DFT results

Crystal	Symmetry	Functional	Result	experiment
Ba3Sr	Pm-3m	GGA-PBEsol	EPC constant λ 0.486; electronic mean free path at room temperature 4.305 nm	-
zircon-type lanthanum vanadate	-	PET-OMAD-S+D3(BJ) (machine-learned potential)	mean atomic volume 15.0 Å³ per atom	LaVO4 (P21/c): volume 13.91 Å³/atom (diffraction)